First-principles data

## ZnGa2STeSe2 in P1
MS-B86bl results
mean atomic volume: 25.8 Å³/atom

## MgZn2In2Se6 in P1, +1% biaxial strain in the (100) plane
HSE06 results
mean atomic volume: 27.1 Å³/atom

## RbYS2 in P-3m1
LDA results
mean atomic volume: 25.7 Å³/atom
measured: RbYS2 (R-3m): volume 26.95 Å³/atom (302 K, diffraction)

## Sc3GaN4 in Pmmm
PET-OMAD-S (machine-learned potential) results
mean atomic volume: 10.8 Å³/atom

## MgZn2AsClI2 in Pm
r²SCAN results
mean atomic volume: 30.2 Å³/atom

## alpha-hafnium metal, ε_biax = -1% in the (10-10) plane
r²SCAN results
mean atomic volume: 22.0 Å³/atom
measured: unstrained Hf (P63/mmc): volume 22.38 Å³/atom (diffraction)

## CaLa2GeN in P4/mmm
PBEsol results
mean atomic volume: 23.5 Å³/atom

## Mg5HgSe4Te2 in P3m1
r2SCAN+rVV10 results
mean atomic volume: 28.8 Å³/atom

## L10 InMg
PET-OMat-S (machine-learned potential) results
mean atomic volume: 23.5 Å³/atom
measured: volume 23.03 Å³/atom (diffraction)

## Ba2SrO3 in Cmcm, under an applied pressure of 6 GPa
HSE06 results
mean atomic volume: 18.0 Å³/atom

## BaInGa3 in I-4m2
r2SCAN+rVV10 results
mean atomic volume: 23.8 Å³/atom

## Sr2Si3Al in P-6m2
r2SCAN+SOC results
mean atomic volume: 23.9 Å³/atom

## B2PSb in P-4m2
PBEsol results
mean atomic volume: 14.4 Å³/atom

## spinel MgTi2O4, ε_biax = +2% in the (110) plane
PET-OMat-S (machine-learned potential) results
mean atomic volume: 11.4 Å³/atom

## KLiPdCl6 in P312, ε_biax = -2.4% in the (11-20) plane
r²SCAN results
mean atomic volume: 26.1 Å³/atom

## SrAg2GaSn in Imm2
r2SCAN+D3(BJ) results
mean atomic volume: 23.0 Å³/atom

## delafossite ScCuO2 in R-3m
vdW-DF-cx results
mean atomic volume: 12.7 Å³/atom
measured: volume 12.75 Å³/atom (diffraction)

## gamma-copper monobromide, under an applied pressure of 1 GPa
GFN1-xTB (tight binding) results
mean atomic volume: 24.0 Å³/atom
measured: CuBr (F-43m) at ambient pressure: volume 23.09 Å³/atom (diffraction)

## CdPt5As in P4/mmm
LDA results
mean atomic volume: 15.9 Å³/atom

## HfZrPt2S6Se2 in Cm
r2SCAN+D3(BJ) results
mean atomic volume: 21.4 Å³/atom

## MgCd4O5 in I4/m, ε_biax = -1% in the (100) plane
PBEsol results
mean atomic volume: 12.2 Å³/atom

## LaRuP in P4/nmm
MACE-MPA-0 (machine-learned potential) results
remark: doubtful: it relaxed to a cell whose proportions differ from the given one's by over 8%
mean atomic volume: 21.6 Å³/atom

## Ti3Zn2Ga in P4/mmm
SOGGA results
mean atomic volume: 14.8 Å³/atom

## CdBe3STe3 in R3m
r2SCAN+rVV10 results
mean atomic volume: 23.0 Å³/atom